lithium magnesium orthosilicate (space group Pc); DFT-r2SCAN; atomic volume 10 Å3/atom [experiment: Li2MgSiO4 (P21/c): volume = 10.51 Å³/atom (diffraction)]
CaMg14FeSi8O32 (space group P-1); r2SCAN+U; atomic volume 11 Å3/atom
Ba3La4O9 (space group Cc); DFT-r2SCAN; atomic volume 18 Å3/atom
ScRh2Tl (space group Fm-3m); DFT-r2SCAN; atomic volume 17 Å3/atom
rhombohedral LaGaO3 (space group R-3c); r2SCAN+rVV10; atomic volume 12 Å3/atom [experiment: volume = 11.91 Å³/atom (diffraction)]
Sc24In7GaS48 (space group R3); r2SCANh; atomic volume 21 Å3/atom
Ca3CePt4 (space group I4/mmm); DFT-r2SCAN; atomic volume 21 Å3/atom
Ca3Pt4Cd8 (space group Fm-3m); DFT-r2SCAN; atomic volume 21 Å3/atom [experiment: volume = 20.55 Å³/atom (293 K, diffraction)]
Ca3Ag3GeP2 (space group P-62m); DFT-r2SCAN; atomic volume 20 Å3/atom
Rb24PbCd7I40 (space group I-4m2); HSEsol; atomic volume 44 Å3/atom
Ta4AlC3 MAX phase; DFT-PBEsol; atomic volume 13 Å3/atom [experiment: volume = 12.64 Å³/atom (293 K, diffraction)]
CaFe2O4-type strontium scandate; DFT-r2SCAN; atomic volume 12 Å3/atom